Calculations on the (310) Ag4KF5 surface (I4/m, No. 87) with r2SCAN+rVV10 yield a surface energy of 0.4 J m⁻².
With AFQMC on the volume (against r2SCAN), we obtain for AlGeO3 (P-31m, No. 162) a volume correction ΔV/V from AFQMC of 0.2 %.
With DFT-r2SCAN, we obtain for the (10-11) Sn6Mn6Hf surface (P6/mmm, No. 191) a vacuum work function of 4.4 eV.
Calculations on the (112) Rh3Zr2Hf surface (Immm, No. 71) with DFT-r2SCAN yield a vacuum work function of 4.1 eV.
Calculations on CsScSe2O8 (P-3, No. 147) with r2SCAN+rVV10 yield a crystal density of 3.78 g/cc, a decomposition energy ΔE_d (compound minus competing phases) of -34 meV/atom and an E_coh per atom of 4.47 eV/atom.
With DFT-HSE06, we obtain for Y2SiSe (Cmcm) a calculated band gap of 0.0 eV.
Calculations on Co3Fe2Si (P-3m1, No. 164) with the RPA on formation and cohesion (on r2SCAN's orbitals) yield an atomisation energy per atom within the random phase approximation (RPA) of 4.47 eV/atom.
Calculations on TiTe4 (P4/mcc, No. 124) with r2SCAN+rVV10 yield a cell volume per atom of 29 A^3/atom.
Calculations on SrIrSiN (P4/nmm) with DFT-r2SCAN yield a cell volume per atom of 17 A^3/atom.
Calculations on Al3K4Si3O12Cl (P-43n, No. 218) with DFT-r2SCAN yield a cell volume per atom of 17 A^3/atom.
Calculations on the (107) Pt2Rh2Re surface (I4/mmm, No. 139) with DFT-r2SCAN yield a surface energy of 2.3 J m⁻².
Calculations on AlMnMg (Imma, No. 74) with DFT-r2SCAN yield a shear elastic modulus of 52 GPa and an E of 125 GPa.
Calculations on LaSrTe2 (P-3m1, No. 164) (wavelength: 633, thickness: 10) with DFT-r2SCAN yield a color coordinate a* of 8, a CIELAB b* of -12, a CIELAB chroma C*_ab of 14, a solar absorptivity of a planar surface of 68 %, a visible light transmission (VLT) at 10 nm film thickness of 83 % and a spectral width of the hyperbolic region of 0.25 eV.
Calculations on MoAg3O3F3 (R3, No. 146) with DFT-r2SCAN yield a cell volume per atom of 14 A^3/atom.
With DFT-r2SCAN, we obtain for SnSc2Sb (Cmcm, No. 63) an E_form of -0.9 eV/atom.
Calculations on UMg3Ni8 (R3m) (no spin) with DFT-r2SCAN yield a shear elastic modulus of 64 GPa and an E of 168 GPa.
With r2SCAN+U, we obtain for Ti3Fe9O16 (P-1, No. 2) a crystal density of 4.84 g/cc and a decomposition energy ΔE_d (compound minus competing phases) of 10 meV/atom.
Calculations on Cu2Bi3Sb3O14 (R-3m, No. 166) with DFT-r2SCAN (remark: the magnetic order is undecided) yield a net magnetization of 0.1 μB per atom.
Calculations on the (001) Mo7Ta surface (Immm, No. 71) with DFT-r2SCAN yield a surface energy of 3.0 J m⁻².
With DFT-r2SCAN, we obtain for V2FeS4 (C2/m, No. 12) a net magnetization of 0.0 μB per atom.
Calculations on γ-CuTi-type AgTi with DFT-r2SCAN yield an E_form of -0.1 eV/atom. In the lab, it shows a formation enthalpy of -3.199 kJ/mol (powder, direct synthesis calorimetry).
Calculations on CsRbSe3 (Cmc21) with r2SCAN+rVV10 yield a shear elastic modulus of 9 GPa and an E of 23 GPa.
Calculations on CuGd3O6 (R-3, No. 148) with r2SCAN+U+rVV10 yield an energy gain ΔE of the spin-spiral (SS) state vs. the lowest collinear state of 0.6 meV per magnetic atom.
With DFT-r2SCAN, we obtain for Ir10FeB3 (Fm-3m, No. 225) an E_form of 0.0 eV/atom.
Calculations on Ga5MnV (P4/mbm, No. 127) with DFT-r2SCAN yield a bulk elastic modulus of 88 GPa.
With the RPA on formation and cohesion (on r2SCAN's orbitals), we obtain for MgBa2P2 (Cmc21, No. 36) an atomisation energy per atom within the random phase approximation (RPA) of 3.52 eV/atom and a ΔE_f^RPA of -1.19 eV/atom.
With DFT-r2SCAN, we obtain for Ti8Sb (I4/mmm, No. 139) a crystal density of 5.29 g/cc, a decomposition energy ΔE_d (compound minus competing phases) of 45 meV/atom, an E_coh per atom of 4.60 eV/atom and a total DOS at the Fermi energy of 1.11 per eV per atom.
With DFT-r2SCAN, we obtain for Ni4Cu3LaO12 (Im-3, No. 204) a net magnetization of 0.2 μB per atom.
Calculations on B4 MgSe with DFT-r2SCAN yield a shear elastic modulus of 17 GPa and an E of 47 GPa.
Calculations on Ti6PtZn (Pm-3) with DFT-r2SCAN yield a bulk elastic modulus of 138 GPa.
With r2SCAN+rVV10, we obtain for Zn3Al2Te6 (R3) a cell volume per atom of 30 A^3/atom.
With DFT-r2SCAN, we obtain for HfSe (Pnma, No. 62) a net magnetization of 0.0 μB per atom.